Simulation summary

Formula & Symmetry & Case & Functional & Remark & Result & experimental value \\
\hline
delafossite AgInO$_{2}$ & - & +2% uniaxial strain along [11-20] & LDA & - & average volume per atom 14.5 Å3/atom & unstrained AgInO2 (R-3m): volume 14.63 Å³/atom (diffraction) \\
TiW$_{2}$Co & Imm2 & - & optB88-vdW & - & near-Fermi-level density of states (DOS, window half-width ≈ 0.2 eV) 1.018 states/eV per atom; Fermi velocity averaged over the Fermi surface 2.777 10⁵ m/s; near-E$_{F}$ spin polarization -7.43 %; highest spin magnetic moment among all atomic sites 1.078 Bohr magnetons & - \\
Ge$_{9}$C & R3m & +1.6% uniaxial strain along [0001] & PBEsol & without LO-TO splitting & highest Γ-point phonon frequency 606 cm-1 & - \\
In$_{4}$PAs$_{3}$ & C2/m & - & r²SCAN+SOC & - & average volume per atom 22.4 Å3/atom & - \\
cinnabar-type HgSe & - & on the lattice of CdSe & HSEsol & - & computed E$_{gap}$ 1.16 eV & unstrained HgSe (F-43m): band gap 0.0 eV (zero-gap material) \\
NiPtF$_{6}$ & R-3 & -1.5% biaxial strain in the (10-10) plane & HSE06 & - & net magnetization 0.25 μB per atom & unstrained NiPtF6 (LiSbF6 type, R-3): saturation moment per atom 0.136 μB (4.2 K, magnetization vs 1/H) \\
CaCdGe & P4/nmm & - & HSE06 & - & second-order elastic constant C$_{33}$ 97.24 GPa; second-order elastic constant C$_{44}$ 33.34 GPa; VRH Poisson's ratio 0.241; v$_{L}$ (polycrystal) 4.263 km/s; shear sound speed (polycrystalline) 2.489 km/s; θ$_{D}$ from the mean sound velocity 284.7 K & - \\
Ca$_{2}$MgN$_{2}$ & C2/m & +1% biaxial strain in the (001) plane & LDA & doubtful: the gap is so narrow that the bands may be crossed or inverted & computed direct gap E$_{g}$,dir 0.217 eV & - \\
spinel CdIn$_{2}$O$_{4}$ & Fd-3m & +2.4% biaxial strain in the (111) plane & HSE06 & - & min. optical phonon freq. at Γ (imag. as negative) 88.39 cm-1 & - \\
α-Pt$_{2}$Si & - & +2.4% biaxial strain in the (100) plane, other dimensions held & HSE12 & - & min. optical phonon freq. at Γ (imag. as negative) 123.1 cm-1 & - \\
Ca$_{3}$AlGa$_{2}$Si$_{2}$NbO$_{14}$ & C2 & - & r2SCAN & - & enthalpy of formation -3.00 eV/atom & - \\
Ta4W3 & I4/mmm & - & MACE-MPA-0 (machine-learned potential) & - & second-order elastic constant C$_{44}$ 70.55 GPa; VRH Poisson's ratio 0.357; v$_{L}$ (polycrystal) 4.748 km/s; shear sound speed (polycrystalline) 2.239 km/s; θ$_{D}$ from the mean sound velocity 290.4 K & - \\